Calculated properties

PBE+U run on RbCr3P5O19 (Cm) finished: net spin moment = 0.21 μB per atom
PBE run on L10 CoPt, alternating spin-up and spin-down (001) planes finished: net spin moment = 0.00 μB per atom; vs experimental value: CoPt (P4/mmm): net moment 1.2 μB/atom
PBE run on Fe2CoPd (P4mm) finished: net spin moment = 1.91 μB per atom
PBEsol+U run on HfWV2O8 (Cmm2) finished: net spin moment = 0.33 μB per atom
mBJ run on kutnohorite CaMnC2O6, in the unit cell of CaMgC2O6 finished: net spin moment = 0.50 μB per atom
PBEsol run on copper(II) metavanadate (P-1), under biaxial strain of +1.5% in the (010) plane finished: net spin moment = 0.11 μB per atom
r2SCAN run on T′-praseodymium cuprate (I4/mmm) finished: net spin moment = 0.50 μB per atom
WC run on Ti2Mo2CN3 (P3m1), [0001] axis strained uniaxially by -1.5% (remark: doubtful) finished: net spin moment = 0.13 μB per atom
PBEsol run on gamma′-trinickel aluminide finished: net spin moment = 0.16 μB per atom; vs experimental value: saturation moment per atom 0.0563 μB (magnetization measurement)
PBEsol run on Fe2PCl, sheet (remark: doubtful) finished: net spin moment = 1.07 μB per atom
r2SCAN+rVV10 run on HfTaTiO6 (Imm2) finished: net spin moment = 0.11 μB per atom
PBE run on Ta2Cr3Si (P6_3/mmc) finished: net spin moment = 0.00 μB per atom
r2SCAN run on CoAgAl2 (P4/mmm), -3% biaxial strain parallel to (001), zero out-of-plane strain finished: net spin moment = 0.13 μB per atom
PBEsol run on SrV2P4O14 (P-1), +1.5% uniaxial strain along [010] finished: net spin moment = 0.19 μB per atom
PBEsol run on Fe2SeTe, sheet finished: net spin moment = 0.91 μB per atom
r2SCAN+rVV10 run on CoNi2Al (R-3m) finished: net spin moment = 0.66 μB per atom